First-principles data

1. tetragonal SrAuGe3 (No. 107), on the lattice of SrAuSn3: r2SCAN meta-GGA ⟨d_NN⟩ 2.952 Å, mean first-shell distance ⟨R⟩ for the Ge site 2.841 Å
2. cubic TaNbWMo (No. 216): HSE06 hybrid DFT (remark: doubtful: it includes the strain energy of another functional's geometry) enthalpy of formation -0.1 eV/atom
3. delafossite silver aluminum oxide (No. 166), at 6 GPa: PET-OMat-S (machine-learned potential) volume 11 Å3/atom [experiment: AgAlO2 (P63/mmc) at ambient pressure: volume 11.09 Å³/atom (diffraction)]
4. monoclinic InAlGa2Se6 (No. 8): HSE06 hybrid DFT mean first-shell distance ⟨R⟩ for the Se site 2.557 Å
5. rhombohedral AuCuCl6 (No. 148): PET-MAD-S 1.6 (machine-learned potential) enthalpy of formation -0.4 eV/atom
6. hexagonal zinc telluride (No. 186), at 4 GPa: HSE06 hybrid DFT volume 27 Å3/atom [experiment: ZnTe (F-43m) at ambient pressure: volume 28.22 Å³/atom (diffraction)]
7. tetragonal InZnGa6 (No. 123): r2SCAN meta-GGA enthalpy of formation 0.1 eV/atom
8. monoclinic Y4Hf3ZrAs4 (No. 12): r2SCAN meta-GGA electronic density of states near the Fermi level (within about 0.4 eV) 0.814 states/eV per atom
9. Cs2Pb2O3 (R-3m): GAM elastic tensor component C13 4.02 GPa, elastic tensor component C33 27.90 GPa, elastic tensor component C44 7.00 GPa, Poisson's ratio (Voigt–Reuss–Hill average) 0.226, longitudinal wave speed c_L in a polycrystal 2.481 km/s, transverse acoustic velocity v_T in polycrystalline form 1.476 km/s
10. tetragonal ordered Al0.5In0.5N (No. 115): PET-OMAD-S (machine-learned potential) shear modulus (VRH average) 69.18 GPa, Hill-averaged Young's modulus 181.8 GPa, max. Γ phonon freq. (computed cell) 642.5 cm-1, Poisson's ratio (Voigt–Reuss–Hill average) 0.314, longitudinal wave speed c_L in a polycrystal 6.803 km/s, transverse acoustic velocity v_T in polycrystalline form 3.544 km/s
11. cubic Y3SnSb4 (No. 221): vdW-DF2 (remark: doubtful: the cell and its end members may not have kept one structure) ΔE_mix vs. Fm-3m SnSb and Fm-3m YSb 47.61 meV/atom
12. Cd5STe2Se2 (P1): HSE06 hybrid DFT enthalpy of formation -0.7 eV/atom
13. cubic caesium sulfide (No. 225): r2SCAN meta-GGA volume 45 Å3/atom [experiment: Cs2S (Pnma): volume 39.93 Å³/atom (diffraction)]
14. Zn3S2Te (I-4m2), +3.6% biaxial strain in the (001) plane: DFT (PBEsol) energy difference ΔE with respect to the unstrained lattice 12.49 meV/atom, mean in-plane stress (negative in compression) 2.648 GPa
15. Ba3SrSn2Te6 (Cm): HISS (remark: doubtful: it includes the strain energy of another functional's geometry) ΔE_mix vs. P-3m1 Ba2SnTe3 and P-3m1 Sr2SnTe3 1.379 meV/atom
16. ScPO4 (P21/c), on the lattice of ScSbO4: DFT (PBEsol) theoretical lowest direct bandgap 2.441 eV
17. orthorhombic zinc germanium nitride (No. 33), +2% uniaxial strain along [100]: DFT (PBEsol) static dielectric constant ε_0 11
18. orthorhombic Co6Zn3SiGe2 (No. 65): DFT (PBEsol) (remark: doubtful: it relaxed to a cell whose proportions differ from the given one's by over 8%) volume 11 Å3/atom
19. tetragonal MgAl2Te4 (No. 111): PET-OMat-S (machine-learned potential) lowest optical-branch frequency at the BZ center (negative for an imaginary mode) 60.67 cm-1, average κ_L at 300 K 6.356 W/m-K, κ_L perpendicular to c at 300 K 7.385 W/m-K, c-axis component of the lattice thermal conductivity tensor at 300 K 4.298 W/m-K, mean κ_lat of the monoisotopic crystal at T = 300 K 6.596 W/m-K
20. monoclinic ordered SiS0.5Se1.5 (No. 5): PET-OMat-S (machine-learned potential) shear modulus (VRH average) 13.37 GPa, Hill-averaged Young's modulus 32.64 GPa, Poisson's ratio (Voigt–Reuss–Hill average) 0.221, longitudinal wave speed c_L in a polycrystal 3.328 km/s, transverse acoustic velocity v_T in polycrystalline form 1.993 km/s, θ_D from the mean sound velocity 219.6 K
21. tetragonal CaZnO2 (No. 115): AFQMC atomization energy per atom 4.467 eV/atom
22. monoclinic Mg2Ge3O8 (No. 12): DD-RSH-CAM theoretical band gap E_g 7.4 eV
23. trigonal W2CrSi2C5 (No. 156): r2SCAN meta-GGA enthalpy of formation 0.3 eV/atom
24. monoclinic Cs2SiS3 (No. 12): r2SCAN meta-GGA static dielectric constant ε_0 7
25. orthorhombic SrLaAuS3 (No. 63): MACE-MPA-0 (machine-learned potential) volume 25 Å3/atom
26. orthorhombic ordered InP0.5Sb0.5 (No. 26): DFT (PBEsol) (remark: without LO-TO splitting) highest-frequency Γ mode without LO–TO splitting 309 cm-1
27. monoclinic Rb2CaThS4 (No. 10): DFT (PBEsol) hole effective mass (harmonic mean over directions) 1.121 m0, shear modulus (VRH average) 23.53 GPa, Hill-averaged Young's modulus 59.14 GPa, Poisson's ratio (Voigt–Reuss–Hill average) 0.257, longitudinal wave speed c_L in a polycrystal 4.136 km/s
28. monoclinic La2GaSbTe6 (No. 8), on the lattice of La2InSbTe6: r²SCAN+D3(BJ) lowest optical-branch frequency at the BZ center (negative for an imaginary mode) 20.32 cm-1
29. trigonal ordered Mg0.5Zn0.5O (No. 164): DFT-LDA theoretical lowest direct bandgap 1.969 eV [experiment: Mg0.5Zn0.5O (alloy, P63mc): band gap 4.5 eV (film)]
30. cubic Sr2LaNbO6 (No. 225): r²SCAN+D3(BJ)-ATM theoretical band gap E_g 3.6 eV
31. orthorhombic GaAl2NP2 (No. 44), at 3 GPa: HSE06 hybrid DFT theoretical band gap E_g 1.4 eV
32. rhombohedral Ta5W2 (No. 166): EAM (force field) elastic tensor component C44 78.58 GPa, Poisson's ratio (Voigt–Reuss–Hill average) 0.325, longitudinal wave speed c_L in a polycrystal 4.387 km/s, transverse acoustic velocity v_T in polycrystalline form 2.236 km/s, θ_D from the mean sound velocity 288.4 K